Calculated properties

ordered W<sub>0.375</sub>Mo<sub>0.625</sub>N in Cm, +1% (001) biaxial strain
functional: DFT (r2SCAN)
average DOS within approximately ±0.4 eV of the Fermi level: 0.364 states/eV per atom

Ag<sub>2</sub>BaO<sub>2</sub> in I4<sub>1</sub>/amd, lattice parameters set to SrAg<sub>2</sub>O<sub>2</sub> values
functional: DFT (r2SCAN)
conduction-band effective mass: 0.42 mₑ

β-Si<sub>3</sub>N<sub>4</sub> in P6<sub>3</sub>/m, uniaxial [1-100] strain of +1.2%
functional: CHGNet 0.3.0 (machine-learned potential)
atomic volume: 11 Å^3/atom
lab value: unstrained Si3N4 (P63/m): volume = 10.39 Å³/atom (150 K, diffraction)

kyawthuite (BiSbO<sub>4</sub>) in C2/c
functional: DFT (PBEsol)
min. O–1NN distance: 1.968 Å
longest O–X distance (X = first-shell neighbor): 2.313 Å

SnTaHfO<sub>6</sub> in Imm2
functional: SevenNet-0 (machine-learned potential)
formation energy per atom: -2.5 eV per atom

Ti2CO2 in I-4m2, at 4 GPa
functional: DFT (PBE)
change in cell volume: -12.89 %

EuNi4B in P6/mmm
functional: PBE+U
formation energy per atom: -0.2 eV per atom

BiSnSbTe<sub>4</sub>, nanosheet
functional: vdW-DF
IP: 5.1 eV

HfZrCN in Cm
functional: DFT (PBEsol)
atomic volume: 12 Å^3/atom

Mn<sub>3</sub>K<sub>2</sub>Ge<sub>5</sub>O<sub>14</sub> in P-1
functional: PBE+U
atomic volume: 15 Å^3/atom

NbTi<sub>2</sub>HfSi<sub>8</sub> in Amm2, +3% (001) biaxial strain
functional: DFT (PBEsol)
average DOS within approximately ±0.4 eV of the Fermi level: 0.359 states/eV per atom
elastic strain energy: 25.32 meV per atom
average in-plane stress (σ<sub>xx</sub> + σ<sub>yy</sub>)/2 (tensile > 0): 8.767 GPa

Pb<sub>2</sub>Cu<sub>3</sub>Ag<sub>3</sub> in Pmm2, lattice parameters set to Ag<sub>3</sub>Cu<sub>3</sub>Sn<sub>2</sub> values
functional: DFT (LDA)
mean nearest-neighbour distance: 2.646 Å
average Pb-site bond length (12 nearest neighbors): 2.838 Å

CoV2P4O14 in P-1
functional: DFT (r2SCAN)
total magnetic moment per atom: 0.0 μB/atom

HfZrSi2O8 in I-4m2
functional: RPBE
theoretical minimum direct band gap: 5.228 eV

Nb<sub>5</sub>Zr in P2/m, uniaxial [010] strain of -0.75%
functional: DFT (PBE)
atomic volume: 19 Å^3/atom

CH in P-3m1
functional: HSE06@PBE
theoretical minimum direct band gap: 4.783 eV

SnSSe in Cm, +2.4% (100) biaxial strain, out-of-plane dimension fixed
functional: PBE+D3(BJ)
theoretical electronic band gap: 0.6 eV
lab value: SnSSe (alloy, P-3m1): band gap = 1.59 eV (nanostructure, diffuse reflectance)

Ti<sub>2</sub>CaSrO<sub>6</sub> in I-42m, -3.6% (001) biaxial strain
functional: DFT (PBEsol)
directionally averaged hole effective mass (harmonic mean): 0.818 mₑ
elastic strain energy: 31.32 meV per atom
average in-plane stress (σ<sub>xx</sub> + σ<sub>yy</sub>)/2 (tensile > 0): -12.78 GPa

CoMnS in P4/nmm
functional: BLYP
remark: doubtful: it includes the strain energy of another functional's geometry
total-energy difference E − E(ordered F-43m): 55.59 meV per atom

Ti<sub>2</sub>CSe<sub>2</sub> in I4/mmm
functional: r2SCAN+rVV10
formation energy per atom: -0.8 eV per atom

TiNa<sub>4</sub>SiF<sub>12</sub> in R-3m
functional: DFT (LDA)
remark: doubtful
conduction-band effective mass: 7.15 mₑ

orthorhombic NbKO<sub>3</sub>, input structure: Amm2 (No. 38)
functional: DFT (r2SCAN)
theoretical electronic band gap: 2.6 eV

CuIn2 in I4/mmm
functional: DFT (LDA)
remark: doubtful: it includes the strain energy of another functional's geometry
formation energy per atom: 0.1 eV per atom

ordered GaSe<sub>0.25</sub>S<sub>0.75</sub>, nanosheet
functional: HSE06@PBE
remark: doubtful
IP: 6.6 eV